Calculated properties

r²SCAN predicts that La5IrS4 [I4/mmm] has a spin polarisation of the current, negative for the minority spin of 0.00 %, a lowest plasma frequency of any direction of 2.35 eV, a highest plasma frequency of any direction of 3.44 eV, a resistivity times mean free path of 21.6 10⁻¹⁶ Ω m², a resistivity times mean free path, along the best axis of 18.4 10⁻¹⁶ Ω m² and a resistivity times mean free path, along the worst axis of 33.0 10⁻¹⁶ Ω m².
r²SCAN's bands fitted to HSE06's (with spin-orbit coupling) predicts that Mg5SeS4 [I4/mmm] has a band gap of the bands used, in HSE06 with spin-orbit coupling of 3.45 eV.
In the lab, CdP2 (P43212) shows a thermal conductivity of 15 W/(m K) (single crystal, 300 K). r²SCAN+rVV10 gives CdP2 [I4122, #98] a lattice thermal conductivity along a at 300 K by the Boltzmann equation in r2SCAN of 4.54 W/(m K), a lattice thermal conductivity along b at 300 K by the Boltzmann equation in r2SCAN of 4.54 W/(m K), a lattice thermal conductivity along c at 300 K by the Boltzmann equation in r2SCAN of 7.60 W/(m K), a free path beyond which half of the heat is carried at 300 K by the Boltzmann equation in r2SCAN of 103.7 nm, a mean lattice thermal conductivity with one isotope of each element at 300 K by the Boltzmann equation in r2SCAN of 5.66 W/(m K) and a share of the heat-carrying phonons' scattering that is by four-phonon collisions at 300 K by the Boltzmann equation in r2SCAN of 8.4 %.
r²SCAN predicts that Ta2Sr4O9 [P-3c1, #165] has an electronic permittivity by r2SCAN of 3.56.